{"formula": "Cs2Ti3Te6", "sg": "P-31m", "xc": "r2SCAN meta-GGA", "volume per atom [Å³ per atom]": 35.0}
{"formula": "hexagonal Zr₄Al₃", "sg": "P6/mmm", "case": "NSP calculation", "xc": "r2SCAN meta-GGA", "volume per atom [Å³ per atom]": 19.8}
{"formula": "triclinic PtXeF₆", "sg": "P1̄", "xc": "r2SCAN meta-GGA", "volume per atom [Å³ per atom]": 18.5}
{"formula": "monoclinic Li₃TaO₄", "sg": "P2/c", "xc": "r2SCAN meta-GGA", "volume per atom [Å³ per atom]": 9.3, "lab value": "volume = 9.40 Å³/atom (diffraction)"}
{"formula": "tetragonal Hf₂Pd₃", "sg": "I4/mmm", "xc": "r2SCAN meta-GGA", "volume per atom [Å³ per atom]": 17.4}
{"formula": "rhombohedral AgCd₂ScTe₄", "sg": "R3m", "xc": "r2SCAN meta-GGA", "volume per atom [Å³ per atom]": 32.2}
{"formula": "trigonal Ta₃WC₄", "sg": "P3m1", "xc": "r2SCAN meta-GGA", "volume per atom [Å³ per atom]": 11.0}
{"formula": "tetragonal ReO₂", "xc": "r2SCAN meta-GGA", "volume per atom [Å³ per atom]": 10.8, "lab value": "ReO2 (Pbcn): volume = 10.41 Å³/atom (diffraction)"}
{"formula": "orthorhombic Rb₂NiP₂", "sg": "Cmcm", "xc": "r2SCAN meta-GGA", "volume per atom [Å³ per atom]": 26.9}
{"formula": "hexagonal Ti₃Al₄", "sg": "P6̄m2", "xc": "r2SCAN meta-GGA", "volume per atom [Å³ per atom]": 16.0}
{"formula": "cubic Rb₂NaFeF₆", "sg": "Fm3̄m", "xc": "DFT (PBE)", "volume per atom [Å³ per atom]": 16.1, "lab value": "volume = 15.15 Å³/atom (293 K, diffraction)"}
{"formula": "monoclinic CsCuCoF₇", "sg": "Pc", "xc": "r2SCAN+U", "volume per atom [Å³ per atom]": 14.5}